First-principles data

* cesium vanadium trichloride (CsVCl₃) (No. 194): PBEsol+U (remark: doubtful) net moment 0.6 μB/atom
* Pd5Si2 (C2/c), at 4 GPa: MACE-MPA-0 (machine-learned potential) volume 15 Å³/atom
* Ge₆Se₅Te (No. 12): MACE-MPA-0 (machine-learned potential) shear modulus (Hill average) 23.62 GPa, Young's modulus (Hill average) 57.36 GPa, Poisson's ratio (Hill average) 0.214, longitudinal speed of sound in a polycrystal 3.413 km/s, transverse speed of sound in a polycrystal 2.058 km/s, elastic Debye temperature 235.6 K
* MoPd8 (I4/mmm), -1.5% biaxial strain in the (001) plane: r2SCAN+SOC (remark: doubtful: the average over energy may be far from the value at the Fermi level itself, and can even change the other way) density of states within about 0.2 eV of the Fermi level 0.758 states/eV per atom
* Al₃B₂As₄Sb (No. 8): PET-MAD-S 1.6 (machine-learned potential) (remark: without LO-TO splitting) top optical phonon 586 cm-1
* SrCoPdO6 (P-31c): PBEsol volume 13 Å³/atom
* C₁₀H₆In₂F₄N₄ (No. 12): LDA calculated band gap 3.0 eV
* manganese boride (Mn₃B₄) (No. 71), P = 4 GPa: r2SCAN lattice constant a 2.931 Å, lattice constant b 2.986 Å, lattice constant c 12.82 Å, density 6.159 g/cm³, mean distance to the nearest neighbour 1.926 Å, shortest distance from Mn to its first shell of neighbours 2.152 Å; vs experimental value: Mn3B4 (Immm): a = 2.96, b = 3.032, c = 12.86 Å (diffraction, on the paper's own axes); Mn3B4 (Immm) at ambient pressure: density = 5.99 g/cm³ (X-ray density)
* intermetallic Ta₄Mo (No. 166): r2SCAN density of states within about 0.2 eV of the Fermi level 1.020 states/eV per atom
* intermetallic ScAu₂Zn (No. 225): r2SCAN bulk modulus 122 GPa
* intermetallic RhCo₇ (No. 225), +4.5% biaxial strain parallel to (001): SOGGA net moment 1.6 μB/atom
* Cu2Sb-type manganese aluminum germanide: r2SCAN net moment 0.7 μB/atom; vs experimental value: saturation moment per atom = 0.567 μB (Cu2Sb type, spontaneous moment)
* aluminum telluride (Al₂Te₃) (No. 109): r2SCAN energy of formation -0.5 eV/atom; vs experimental value: Al2Te3 (phase not stated): formation enthalpy = -78 kcal/mol (298 K, combustion microbomb calorimetry)
* hexagonal vanadium disilicide, +1% [0001] uniaxial strain: PBEsol density of states within about 0.2 eV of the Fermi level 0.605 states/eV per atom, energy relative to the unstrained cell 1.752 meV/atom, uniaxial stress, positive in tension 4.293 GPa
* intermetallic Mo₄CuPt₂Ni (No. 38): MACE-MPA-0 (machine-learned potential) bulk modulus 240 GPa
* RbK4CuBi2 (R-3m): PBEsol volume 37 Å³/atom